Computed values

Mg₂TiGa (P4/mmm), Ta at the Ti position, 1/8 substitution by rMS-RPBEl -> electronic DOS in a window of about ±0.4 eV centered on the Fermi energy 0.523 states/eV per atom
TiTaGe (I4/mmm), (001) facet, 7.1 Å slab by r²SCAN -> nearest-neighbor distance averaged over all atoms 2.687 angstrom, z_max − z_min of the slab's atomic positions 4.471 angstrom, closest atom–atom distance 2.684 angstrom
Cs₃AgF₄ (Immm) by r²SCAN -> cell volume per atom 24.3 Å^3/atom
CrTa2NbC4 (R3m), Zr substituting for Nb, 1 in 4 by HSE12 -> electronic DOS in a window of about ±0.4 eV centered on the Fermi energy 0.202 states/eV per atom, spin polarization around the Fermi energy -4.66 %, total magnetization of the cell 10.21 μB, largest atomic spin magnetic moment 2.563 μB
ziesite (copper pyrovanadate) by HSEsol (remark: not the ground state) -> cell volume per atom 13.1 Å^3/atom; vs expt.: volume 13.30 Å³/atom (diffraction)
alpha-copper(I) tetrabromoaluminate, (101) facet, 10.0 Å slab by PBEsol+D3(BJ) (remark: doubtful: it includes the strain energy of another functional's geometry) -> γ_surf 0.21 J/m^2
TiRuRhAl (F4̄3m), (110) facet, 6.4 Å slab by optB88-vdW (remark: doubtful: it includes the strain energy of another functional's geometry) -> γ_surf 2.50 J/m^2
beta-gallium(III) selenide (Cc), Ni at the Ga position (site 2 of 2), 1/12 substitution by GGA-PBEsol (remark: doubtful: the moment doesn't fit the electron count, so bands are partly filled on this k-mesh) -> total magnetization of the cell 2.777 μB, largest atomic spin magnetic moment 1.148 μB